monoclinic UFeGe: theory against experiment

Band gap. Calculations give 0.00 eV with r2SCAN and 0.00 eV with HSE06. Measurements give 0 eV (a metal, no gap).